Within revTPSS, PbGeAs2 in R3m is found to have a density of states within about 0.2 eV of the Fermi energy of 0.146 states/eV per atom.
Si5C4Ge in P3m1 was studied in optB88-vdW, where its density of states within about 0.2 eV of the Fermi energy equals 0.169 states/eV per atom.
Ni8PI in P-4 (in the Pd8PI lattice) was studied in DFT-PBE, where its density of states within about 0.2 eV of the Fermi energy equals 1.436 states/eV per atom, its spin polarization P close to the Fermi level equals -63.33 % and its maximum spin magnetic moment on a single atom equals 0.524 Bohr magnetons.
Within DFT-PBE, Sr2MgReO6 in Fm-3m (under +2.25% shear between [001] and [110]) is found to have a density of states within about 0.2 eV of the Fermi energy of 0.368 states/eV per atom, a spin polarization P close to the Fermi level of 75.54 %, a maximum spin magnetic moment on a single atom of 0.422 Bohr magnetons, an E_strained − E_unstrained of 1.578 meV/atom and a shear stress σs of 1.759 GPa.
Ti4Ru2CN in P-3m1 (in the Ti4Mo2CN lattice) was studied in rSCAN, where its density of states within about 0.2 eV of the Fermi energy equals 0.576 states/eV per atom.
CrNbS2Se2 in P2/m (+2.4% [010] uniaxial strain, lateral dimensions fixed) was studied in vdW-DF2, where its density of states within about 0.2 eV of the Fermi energy equals 0.375 states/eV per atom, its spin polarization P close to the Fermi level equals 23.31 % and its maximum spin magnetic moment on a single atom equals 2.719 Bohr magnetons.
La2PdZn in P4/mmm was studied in DFT-PBE, where its density of states within about 0.2 eV of the Fermi energy equals 0.999 states/eV per atom and its Fermi-surface average of vF equals 3.667 10⁵ m/s.
Within DFT-PBE, B27 iron monoboride ((001) biaxial strain, ε = -1%) is found to have a density of states within about 0.2 eV of the Fermi energy of 0.797 states/eV per atom, a spin polarization P close to the Fermi level of -71.17 %, a maximum spin magnetic moment on a single atom of 1.240 Bohr magnetons, an E_strained − E_unstrained of 2.813 meV/atom and a half-trace of the in-plane stress tensor (compression negative) of -5.130 GPa. Experiment gives unstrained FeB (Pnma) an ordered moment of 1.1 μB (for Fe, 4 K, magnetisation).
Within DFT-PBE, Pb2Si2CGe3 in Amm2 (in the Sn2Si2CGe3 lattice) is found to have a density of states within about 0.2 eV of the Fermi energy of 0.325 states/eV per atom.
Within DFT-r2SCAN, RuSi2 in Fm-3m is found to have a density of states within about 0.2 eV of the Fermi energy of 0.731 states/eV per atom.
Within DFT-PBEsol, Ti2TaNb2N5 in C2/m is found to have a density of states within about 0.2 eV of the Fermi energy of 0.418 states/eV per atom.
Within DFT-r2SCAN, Zr2TiC3 in Immm is found to have a density of states within about 0.2 eV of the Fermi energy of 0.133 states/eV per atom.
TiMoN2 in P-3m1 (on the lattice of HfMoN2) was studied in WC (remark: doubtful), where its density of states within about 0.2 eV of the Fermi energy equals 0.295 states/eV per atom.
Within DFT-PBEsol, CaSr3 in Pm-3m (remark: doubtful) is found to have a density of states within about 0.2 eV of the Fermi energy of 1.221 states/eV per atom and a Fermi-surface average of vF of 2.522 10⁵ m/s.
TaSn2Se6 in P-3m1 ((0001) biaxial strain, ε = +1%) was studied in optB88-vdW, where its density of states within about 0.2 eV of the Fermi energy equals 0.319 states/eV per atom, its E_strained − E_unstrained equals 2.153 meV/atom and its half-trace of the in-plane stress tensor (compression negative) equals 1.185 GPa.
Ni2AgInBi in P3m1 was studied in WC, where its density of states within about 0.2 eV of the Fermi energy equals 0.359 states/eV per atom.
Within DFT-r2SCAN, Co2Ni in Cm is found to have a density of states within about 0.2 eV of the Fermi energy of 0.822 states/eV per atom, a spin polarization P close to the Fermi level of -69.70 % and a maximum spin magnetic moment on a single atom of 1.894 Bohr magnetons.
Within DFT-r2SCAN, TiW4Ru5 in P4/mmm (+2.4% biaxial strain in the (001) plane, other dimensions held) is found to have a density of states within about 0.2 eV of the Fermi energy of 0.866 states/eV per atom, an E_strained − E_unstrained of 32.86 meV/atom and a half-trace of the in-plane stress tensor (compression negative) of 14.43 GPa.
Within DFT (LDA), rock salt scandium nitride is found to have a density of states within about 0.2 eV of the Fermi energy of 0.034 states/eV per atom, a G_VRH of 176.6 GPa, a Young's modulus (Voigt–Reuss–Hill average) of 421.5 GPa, a c11 of 466.9 GPa, a c12 of 110.2 GPa and a c44 of 175.5 GPa.
SrZn5 in P6/mmm (in the CaZn5 lattice) was studied in WC, where its density of states within about 0.2 eV of the Fermi energy equals 0.331 states/eV per atom.
Within MS2, CoPt in Pm-3m is found to have a density of states within about 0.2 eV of the Fermi energy of 2.007 states/eV per atom, a Fermi-surface average of vF of 1.956 10⁵ m/s, a spin polarization P close to the Fermi level of -90.58 % and a maximum spin magnetic moment on a single atom of 2.018 Bohr magnetons. In experiments on CoPt (P4/mmm), the ordered moment is 1.7 μB (powder, for Co, neutron diffraction).
Within DFT-PBEsol, CrMn3Ge4 in R3 (under uniaxial strain of -3.6% in the [0001] direction) is found to have a density of states within about 0.2 eV of the Fermi energy of 0.711 states/eV per atom, a spin polarization P close to the Fermi level of 10.59 % and a maximum spin magnetic moment on a single atom of 1.961 Bohr magnetons.
Within DFT-PBEsol, Mn2ZnAl in P4/mmm is found to have a density of states within about 0.2 eV of the Fermi energy of 0.698 states/eV per atom, a Fermi-surface average of vF of 3.709 10⁵ m/s, a spin polarization P close to the Fermi level of -47.57 % and a maximum spin magnetic moment on a single atom of 2.522 Bohr magnetons.
HfTiNb2N4 in P2/m was studied in DFT-PBEsol, where its density of states within about 0.2 eV of the Fermi energy equals 0.400 states/eV per atom.
BiCu in P63/mmc was studied in DFT-PBEsol, where its density of states within about 0.2 eV of the Fermi energy equals 0.395 states/eV per atom and its Fermi-surface average of vF equals 8.930 10⁵ m/s.
Ta2Nb3C2N3 in Amm2 was studied in DFT-PBE, where its density of states within about 0.2 eV of the Fermi energy equals 0.501 states/eV per atom.
Within DFT-PBE, TaW2Mo2 in Cm is found to have a density of states within about 0.2 eV of the Fermi energy of 0.423 states/eV per atom.
Within DFT (LDA), aluminum antimonide in P4/mmm (remark: doubtful) is found to have a density of states within about 0.2 eV of the Fermi energy of 0.498 states/eV per atom and a Fermi-surface average of vF of 9.324 10⁵ m/s.
Ti4CN3 in R-3m ((0001) biaxial strain, ε = +0.75%) was studied in DFT-PBEsol, where its density of states within about 0.2 eV of the Fermi energy equals 0.368 states/eV per atom, its E_strained − E_unstrained equals 1.891 meV/atom and its half-trace of the in-plane stress tensor (compression negative) equals 4.368 GPa.
hexagonal Co2Ge in P63/mmc (at 4 GPa) was studied in WC, where its density of states within about 0.2 eV of the Fermi energy equals 1.073 states/eV per atom.
ZrNb2N3 in Immm was studied in DFT-r2SCAN, where its density of states within about 0.2 eV of the Fermi energy equals 0.326 states/eV per atom.
CoAuSi2 in Pmn21 (-3.6% [100] uniaxial strain, lateral dimensions fixed) was studied in DFT-PBE, where its density of states within about 0.2 eV of the Fermi energy equals 0.352 states/eV per atom and its longitudinal stress in uniaxial tension (+) or compression (−) equals -7.801 GPa.